Computed values

P3Cl14Br (I4/m), -3% uniaxial strain along [110] by PET-OMAD-S+D3(BJ) (machine-learned potential) → mean atomic volume 23.8 A^3/atom
TaTi2Se6 (C2/m), under biaxial strain of -2.4% in the (001) plane by HSE06+D3(BJ) → mean atomic volume 20.3 A^3/atom
Pt2ZnGe2 (P-3m1) by DFT-PBEsol → mean atomic volume 16.6 A^3/atom
VOBr3 (Aem2) by vdW-DF3-opt1 → mean atomic volume 29.4 A^3/atom
SrAg2AuGa4 (I4/mmm), +1.2% axial strain in the [001] direction by DFT-PBEsol → mean atomic volume 20.4 A^3/atom
ZrGeO4 (I-4m2) by SevenNet-l3i5+D3(BJ) (machine-learned potential) → mean atomic volume 12.8 A^3/atom; vs measured: ZrGeO4 (I41/a): volume 10.41 Å³/atom (diffraction)
D022 NbNi3, -2% axial strain in the [001] direction by DFT-r2SCAN → mean atomic volume 12.0 A^3/atom; vs measured: unstrained NbNi3 (I4/mmm): volume 12.14 Å³/atom (diffraction)
C4H6N6O3 (C2/c), at p = 2 GPa by rVV10 → mean atomic volume 8.6 A^3/atom; vs measured: C4H6N6O3 (C2/c) at ambient pressure: volume 9.76 Å³/atom (100 K, diffraction)
RuIn3 (P4_2/mnm), under biaxial strain of +0.75% in the (110) plane by DFT-HSE06 → mean atomic volume 22.5 A^3/atom
GaCoF6 (R-3) by CHGNet 0.3.0 (machine-learned potential) → mean atomic volume 12.4 A^3/atom
BaTiAs2 (Cmcm) by MACE-MPA-0+D3(BJ) (machine-learned potential) → mean atomic volume 25.2 A^3/atom
Sn (Cmcm), under biaxial strain of +3% in the (001) plane by DFT-PBEsol → mean atomic volume 39.1 A^3/atom; vs measured: unstrained Sn (I41/amd): volume 27.06 Å³/atom (298 K, diffraction)
ZnPbO3 (R32) by r²SCAN+rVV10 → mean atomic volume 12.2 A^3/atom
ScRhSnAl4 (P4/mmm), +1% biaxial strain in the (100) plane by HISS → mean atomic volume 17.9 A^3/atom
La2Ni4Sb2CN (C2/m), -1.5% axial strain in the [010] direction by PET-OMAD-S (machine-learned potential) → mean atomic volume 16.1 A^3/atom
PtSn4-type IrSn4 by PET-OMat-S (machine-learned potential) → mean atomic volume 23.7 A^3/atom; vs measured: IrSn4 (I41/acd): volume 22.66 Å³/atom (diffraction)